catangasite (Ca3Ga3TaSi2O14) [P321]
functional: rev-vdW-DF2
formation energy: -2.80 eV/atom

Rb3Nb2AsSe11 [Cc], on the r2SCAN+rVV10 structure
functional: HSE06 with spin-orbit coupling
calculated band gap: 1.92 eV

tetrapotassium hexaniobate (K4Nb6O17) [Pna21]
functional: LDA
formation energy: -2.87 eV/atom

TlHgCl3 [Pnma]
functional: r2SCAN+rVV10
formation energy: -1.02 eV/atom

thortveitite-type manganous pyrophosphate [C2/m]
functional: PBEsol
volume: 11.4 Å³/atom
measured: volume = 11.45 Å³/atom (diffraction)

chromium germanium carbide MAX phase
functional: SCAN
remark: in its own antiferromagnetic order
net magnetic moment: 0.00 μB/atom

ErPdSb [F-43m]
functional: rev-vdW-DF2
lattice constant a: 6.518 Å
measured: a = 6.472 Å (single crystal, single-crystal X-ray diffraction)

beta1-trinickel silicide
functional: revPBE
isotropic shear modulus: 99.5 GPa
isotropic Young's modulus: 256 GPa
isotropic Poisson's ratio: 0.289
elastic constant C11: 296 GPa
elastic constant C12: 156 GPa
elastic constant C13: 156 GPa
measured: Young's modulus = 139.3 GPa

NdPt2 [Fd-3m]
functional: BLYP
volume: 21.0 Å³/atom
measured: volume = 18.98 Å³/atom (diffraction)

almandine (Fe3Al2Si3O12)
functional: PBE0
calculated least direct gap: 4.70 eV

Be3Al2Si6O18 beryl
functional: revTPSS
formation energy: -2.87 eV/atom
measured: formation enthalpy = -9007 kJ/mol, or -3.2188 eV/atom (beryl, 298 K)

Pb3Bi(PO4)3 [Cc]
functional: r2SCAN+D4
formation energy: -2.12 eV/atom

GdFe3(BO3)4 [R32]
functional: optB86b-vdW
volume: 10.1 Å³/atom
measured: volume = 9.87 Å³/atom (297 K, diffraction)

Cr2O3 [R-3c]
functional: HSE06+D3
volume: 9.4 Å³/atom
measured: volume = 9.62 Å³/atom (diffraction)

Ba3ZnSb2O9 [P63/mmc]
functional: LDA
electronic permittivity: 4.41

RhSn2 [I4/mcm]
functional: SCAN
lattice constant a: 6.408 Å
lattice constant c: 5.672 Å
measured: a = 6.411, c = 5.654 Å (CuAl2 type)